Calculated properties

AlN, ε_biax = -1.6% in the (10-10) plane by GGA-PBEsol -> calculated smallest direct gap 4.215 eV [measured: unstrained AlN (2H, P63mc): band gap 6.2 eV (direct)]
CuK5Sb2 (#166), ε_biax = +2.4% in the (0001) plane by GGA-PBEsol -> strain normal to the (0001) plane -0.353 %
Ge-IV by GGA-PBEsol (remark: without LO-TO splitting) -> highest zone-center phonon frequency 253 cm⁻¹ [measured: Ge (diamond cubic, Fd-3m): highest zone-centre phonon 300.5 cm⁻¹ (300 K, micro-Raman spectroscopy)]
ordered Zr0.5Ti0.5N (#166), ε_biax = +1% in the (0001) plane by CHGNet 0.3.0 (machine-learned potential) -> volume 11 Å³ per atom